Within r2SCAN, trigonal intermetallic MgYIr₂Ga₂ (space group P-3m1) is found to have an atomic volume of 17.6 Å^3/atom.

tetragonal ZnGeP₂ (space group P-4m2) (+2% biaxial strain parallel to (001)) was studied in PET-MAD-S 1.6 (machine-learned potential), where its atomic volume equals 20.4 Å^3/atom. In experiments on unstrained ZnGeP2 (I-42d), the volume is 20.05 Å³/atom (diffraction).

27R-SiC (+0.8% biaxial strain parallel to (0001)) was studied in r2SCAN, where its atomic volume equals 10.5 Å^3/atom. In the lab, unstrained SiC (27-layer polytype, R3m) shows a volume of 10.34 Å³/atom (diffraction).

tetragonal intermetallic Zr₂TaIr (space group P4₂/mmc) was studied in LDA, where its atomic volume equals 17.9 Å^3/atom.

Within HSE06+D3, O1-NiO₂ (space group P-3m1) (+1.6% [1-100] uniaxial strain) is found to have an atomic volume of 10.2 Å^3/atom.

Within r2SCAN+SOC, rhombohedral HgInPSe (space group R3m) is found to have an atomic volume of 27.2 Å^3/atom.

FrSr2F5 (space group I4/mmm) was studied in PET-MAD-S 1.6 (machine-learned potential), where its atomic volume equals 20.1 Å^3/atom.

Within PBEsol, rhombohedral CdAl₄As₄Se (space group R3m) is found to have an atomic volume of 23.7 Å^3/atom.

cubic Cs₆OTe₂ (space group Fm-3m) was studied in N12, where its atomic volume equals 43.3 Å^3/atom.

Within r2SCAN, In3GaN4 (space group P-43m) is found to have an atomic volume of 14.4 Å^3/atom.

C49-TiSi₂ was studied in HSE06, where its atomic volume equals 14.0 Å^3/atom. In experiments on TiSi2 (Fddd), the volume is 14.14 Å³/atom (diffraction).

rhombohedral Ba₂AgO₂F (space group R-3m) was studied in PBEsol+D3, where its atomic volume equals 21.9 Å^3/atom.

Within r2SCAN, tetragonal intermetallic Pt₂AgGa (space group P4/mmm) is found to have an atomic volume of 15.4 Å^3/atom.

trigonal Al₆P₅As (space group P3m1) (pressurized to 1 GPa) was studied in BEEF-vdW, where its atomic volume equals 21.0 Å^3/atom.

monoclinic Na₂ThPbSeS₃ (space group Pm) was studied in r2SCAN, where its atomic volume equals 25.9 Å^3/atom.

rhombohedral Na₂SnTeO₆ (space group R3) (+2% [0001] uniaxial strain) was studied in r2SCAN, where its atomic volume equals 13.2 Å^3/atom. When unstrained Na2SnTeO6 (P21/c) is measured, the volume is 11.35 Å³/atom (diffraction).